Task: estimate the AMSET without the carriers' screening of phonons (r2SCAN's bands fitted to HSE06's, with spin-orbit coupling) result for AgZnGaS3 (space group Cm).
Answer: AMSET hole drift mobility at T = 600 K 7 cm2/V·s, AMSET-calculated p-type power factor maximized over carrier concentration at 600 K 7.0 μW/(cm K²), p-type Seebeck coefficient S (10¹⁹ cm⁻³, 600 K, AMSET) 465 μV/K, peak p-type ZT at 600 K with an assumed lattice thermal conductivity 0.35, hole drift mobility along the second-best axis at T = 600 K from AMSET 2 cm2/V·s and intrinsic hole–polar-phonon scattering rate at 600 K 232.7 per ps

Q: What does GGA-PBEsol give for the (01-13) surface of Hf2Ti3NbC2N4 (space group P-3m1)?
A: The surface energy per unit area is 2.0 J/m^2.

Q: What does GGA-PBEsol give for Co2Ni (space group I4/mmm)?
A: The e-ph-limited resistivity at room temperature, minimised over current direction is 2.10 μΩ-cm, the mean spin polarisation of the phonon-limited current is 93 %, the magnitude of the mean phonon-limited current spin polarization is 93 % and the largest phonon-limited transport spin polarisation along any direction is 95 %.

Q: What does r2SCAN+rVV10 give for the (0001) surface of Tl2CaSe2 (space group R-3m)?
A: The IP is 4.0 eV.

Q: What does r²SCAN give for ScCo4In (space group F-43m)?
A: The largest atom-resolved magnetic moment is 1.86 μ_B, the J_s is 0.90 T, the absolute value of the spin polarization at E_F is 60 % and the ferromagnetic stabilization energy relative to the lowest competing magnetic order is 52 meV per magnetic atom.

Task: estimate the r²SCAN result for Pb3LaTiNb3O14 (space group P1).
Answer: mean atomic volume 14 A^3/atom

Q: What does r²SCAN give for Tb₁₂P₃Se₁₀ (space group R3̄m, No. 166)?
A: The lowest principal plasma energy is 0.19 eV, the ratio of the two largest principal plasma energies (smaller/larger) is 1, the solar absorption efficiency of a flat surface is 54 %, the T_vis (daylight, 200 nm thick film) is 8 %, the LSPR quality factor −ε′/ε″ (λ = 555 nm) is 0.00 and the reflectance at 555 nm is 11 %.

Q: What does DD-r2SCANH with spin-orbit coupling give for NbInO₃ (space group R3m, No. 160)?
A: The E_g^dir − E_g (DD-r2SCANH) is 0.25 eV.

Q: What does r2SCAN with independent particles and HSE06's gap, at 589 nm give for In₅Ta₅O₄CN₂F₂₀ (space group P4/nmm, No. 129) (gap: HSE06, wavelength: 589, thickness: 500)?
A: The real part of the refractive index at 589 nm (provided the direct gap exceeds the photon energy) is 1.77 and the birefringence at 589 nm (if below the direct band gap) is 0.370.

Q: What does r²SCAN give for InYTeSe (space group R3m, No. 160)?
A: The net spin moment is 0.0 Bohr magnetons per atom.

Q: What does r²SCAN give for LuRbF₄ (space group Pmma, No. 51)?
A: The calculated VBM–CBM gap is 6.2 eV.

Q: What does r2SCAN+rVV10 give for In₇ScN₈ (space group P3m1, No. 156)?
A: The calculated density is 6.51 g/cc and the atomisation energy per atom is 4.19 eV/atom.

Q: What does PBEsol, with HSE06's band energies give for 3R-WSe₂ (carriers: electrons) (remark: not converged)?
A: The μ_e (best axis, full e–ph matrix elements) is 920 cm2/V·s, the basal-plane electron mobility (tetragonal, trigonal or hexagonal crystal) is 890 cm2/V·s, the mobility of electrons along the unique axis c of a uniaxial crystal is 920 cm2/V·s, the weighted electron mobility μ(m*_DOS/m_e)^(3/2) is 1000 cm2/V·s and the electron momentum relaxation time is 250 fs.

Task: estimate the r²SCAN result for IrNaCs₂F₆ (space group Fm3̄m, No. 225).
Answer: net spin moment 0.0 Bohr magnetons per atom

Q: What does r2SCAN+rVV10 give for the (011) surface of Cs3RbTe3S3 (space group P1)?
A: The surface energy per unit area is 0.3 J/m^2.

Task: estimate the r2SCAN+U result for Cu3Mo2O9 (space group P-1).
Answer: mean atomic volume 13 A^3/atom
Experiment gives Cu3Mo2O9 (Pna21) a volume of 13.74 Å³/atom (diffraction).

Task: estimate the r2SCAN+rVV10 result for SnNa₂GeI₃Br₃ (space group R3, No. 146) (no spin).
Answer: formation energy -0.9 eV/atom

Task: estimate the r2SCAN+U result for CuPbTlSiO₄ (space group P1̄, No. 2).
Answer: rigidity modulus 15 GPa and E-modulus 38 GPa

Task: estimate the r²SCAN result for MgHfB₂O₆ (space group R3̄, No. 148) (temperature: 300).
Answer: maximum directional lattice thermal conductivity at room temperature from the Boltzmann transport equation with r2SCAN 9.97 W/m-K, directionally averaged lattice thermal conductivity κ_l at room temperature for a monoisotopic composition (Peierls–Boltzmann equation, r2SCAN) 9.43 W/m-K, four-phonon (4ph) share of scattering among the phonons responsible for heat transport at room temperature from the Peierls–Boltzmann equation in r2SCAN 3.8 %, phonon mean-free-path at a normalised accumulated thermal conductivity of 0.5 at room temperature (Peierls–Boltzmann equation, r²SCAN) 40.6 nm, lattice thermal conductivity κ_a at room temperature from r2SCAN BTE calculations 9.97 W/m-K and lattice thermal cond. κ_latt ∥ b (T = 300 K, r2SCAN, Boltzmann eq.) 9.97 W/m-K

Task: estimate the r²SCAN result for WTaHfB₂ (space group P4₂/mnm, No. 136).
Answer: B_0 264 GPa

Task: estimate the r2SCAN+U result for Mo₂MnO₄ (space group Fd3̄m, No. 227).
Answer: B_0 156 GPa

Q: What does HSE06 with spin-orbit coupling where it matters, at 300 K give for WMoN4 (space group P-6m2)?
A: The density of states effective mass of holes calculated with the HSE06 hybrid functional is 0.40 m0.

Task: estimate the r²SCAN result for Pt₂Pb₂O₇ (space group Fd3̄m, No. 227).
Answer: mean atomic volume 13 A^3/atom

Task: estimate the r2SCAN+DMFT at 600 K with a fixed double counting result for ZnCo₇B₄ (space group Amm2, No. 38) (remark: with mostly assumed scattering).
Answer: κ_e(600 K) from paramagnetic DMFT 19.4 W/m-K